DFT results

Ca2CrO4 (space group Cmce), double counting: following, kelvin: 600 by PBEsol+DMFT at 600 K, paramagnetic => calculated energy gap of the paramagnetic state from dynamical mean-field theory 0.0 eV, m*/m_band (DMFT) 3.7, DMFT-calculated electronic heat capacity coefficient per f.u. 38.8 mJ/(mol K²), largest dynamically screened local magnetic moment along a single axis in the paramagnetic phase (DMFT) 1.8 μ_B, maximum instantaneous local moment along a single axis (DMFT) 2.30 μ_B
CsCoCl3 (space group P63/mmc) by r²SCAN+U => site magnetic moment (max.) 2.67 μ_B, volume magnetization μ_0M 0.00 T, ferromagnetic stabilization energy relative to the lowest competing magnetic order -5 meV per magnetic atom [experiment: ordered moment 3.11 μB (single crystal, for Co, neutron diffraction)]
NbRh3Be (space group Pm-3m) by r²SCAN => density ρ 9.96 g/cm^3, cohesion energy 5.51 eV per atom, electronic density of states at the Fermi level N(E_F) 0.261 per eV per atom
Li3V2O5 (space group C2/m), pair: Li V by a learned potential => minimum ΔE_swap for one atom pair (MLIP energies and geometries, no DFT relaxation) -0.01 eV, lowest alternative site-ordering energy with the crystal as zero, by MLIP on cells optimised with the MLIP and not DFT (smallest cells, or any cell when clearly below zero) -18 meV per atom
Li10Tl5Bi3Sb2 (space group R-3m) by GGA-PBE => net magnetization 0.00 Bohr magnetons per atom
Ba2La4CuPtO10 (space group Cmmm) by r²SCAN (remark: the magnetic order is undecided) => site magnetic moment (max.) 0.61 μ_B, volume magnetization μ_0M 0.04 T, ferromagnetic stabilization energy relative to the lowest competing magnetic order 0.0 meV per magnetic atom
Th7Ir3 (space group P63mc) by r²SCAN => shear modulus μ 27 GPa, Young's modulus (Y) 73 GPa
Ca4NiO5 (space group R-3m) by r²SCAN+U => volume per atom 12.7 Å³/atom